Calculated properties

Calculations on a (011̄2)-oriented surface of HgMgTe₂ (space group #166) with r2SCAN+rVV10 yield an ionization energy of 5.38 eV.
Calculations on a (0001)-oriented surface of lanthanum yttriate (LaYO₃) (space group #148) with r2SCAN yield a surface energy γ of 0.87 J m-2.
Calculations on antimony(III) selenide (Sb₂Se₃) (space group #14) with r2SCAN+rVV10 yield a magnetization M of 0.00 μB per atom.
Calculations on the (101) surface of NiPt2Sn6 (space group Immm) with RPBE yield a DFT-RPBE adsorption energy E_ads of C of 3.99 eV, a CH₃ adsorption energy (RPBE) of 0.91 eV and a difference in adsorption energy (C minus CH₃) calculated with the RPBE functional of 3.08 eV.
Calculations on Rh₂Ba₃O₉ (space group #167) with r2SCAN yield a cell volume per atom of 14.3 Å^3/atom.
Calculations on monoclinic arsenic(III) selenide with HSE06 yield a calculated band gap Eg of 2.07 eV. In experiments on As2Se3 (P21/c), the band gap is 1.99 eV (an indirect gap, at 10 K, by electroabsorption, on a single crystal).
Calculations on Co9Pd2Al5Te2 (space group I4/mmm) with r2SCAN yield a ρ of 7.83 g/cm3, an E_hull (compound itself excluded from the hull) of 159 meV/atom, an atomization energy per atom of 4.32 eV atom⁻¹ and an electronic density of states at the Fermi level N(EF) of 0.39 per eV per atom.
Calculations on Bi₂Pb₂O₄Se (space group #139) (orbitals: Bi O Pb Se) with the single-layer tool (HSE06, on r2SCAN+rVV10's structure) yield a band gap Eg of an isolated single layer at the HSE06 level of 1.44 eV.
Calculations on V₄FeMn₁₅N₂₀ (space group #83) with r2SCAN yield a G of 133 GPa and a Young's modulus of 331 GPa.
With r2SCAN+rVV10, we obtain for half-Heusler CdLiP (space group #216) a bulk modulus B0 of 61 GPa.
Calculations on a neutral Ir vacancy in Ir13Ga12Si16 (space group Pm-3m) with r2SCAN yield a total magnetic moment difference (cell with one vacancy minus perfect cell) of 0.00 Bohr magnetons.
Calculations on a (801̄)-oriented surface of NiMg₄Cu₄O₉ (space group #12) (slab: large) with the study of adsorption in HSE06 (starting from r2SCAN's structures) yield an E_ads of OH (HSE06) of 2.03 eV.
Calculations on MoMnN₂ (space group #194) with r2SCAN yield a cell volume per atom of 10.0 Å^3/atom.
With r2SCAN, we obtain for YNbN2 (space group Pnma) a cell volume per atom of 12.6 Å^3/atom.
With r2SCAN+rVV10, we obtain for Au₂Na₈Te₅Cl₃₀ (space group #2) a formation energy from the elements of -1.20 eV atom⁻¹.
Calculations on SiTeS (space group #14) with r2SCAN+D4 yield a cell volume per atom of 28.6 Å^3/atom.
Calculations on AlSi2C2N (space group Cmc21) with r2SCAN yield an electronic dielectric permittivity εel (r2SCAN meta-GGA) of 5.80.
Calculations on Mg₂PbO₄ (space group #227) (start: r²SCAN) with GW (G0W0@r2SCAN) yield a calculated band gap Eg of 2.65 eV.
With r2SCAN+rVV10, we obtain for Al₄Gd₃Si₂O₄N₇ (space group #100) a ρ of 5.35 g/cm3, an E_hull (compound itself excluded from the hull) of 133 meV/atom and an atomization energy per atom of 6.31 eV atom⁻¹.
With derived from HSE06, and from the study of self-trapping (r2SCAN, with the carrier's self-interaction removed), with any spin-orbit correction, we obtain for Na₂Sr₄O₁₀ (space group #15) a calculated band gap (including any spin-orbit correction) minus the self-trapped hole level depth of 1.90 eV.
With r2SCAN, we obtain for W₂HfO₆ (space group #14) a magnetization M of 0.00 μB per atom.
With B3LYP, we obtain for Li₇Ge₂B₃O₁₂ (space group #81) a calculated direct gap Eg^dir of 6.70 eV, a calculated band gap in the presence of spin-orbit coupling of 6.42 eV and a ρ of 3.28 g/cm3.
Calculations on the (001) surface of TaNbPb (space group P4/nmm) with r2SCAN yield a surface energy γ of 0.20 J m-2.
Calculations on LiZn7V7O24(SO4) (space group P1) with r2SCANh yield a ρ of 3.91 g/cm3 and an E_hull (compound itself excluded from the hull) of 25 meV/atom.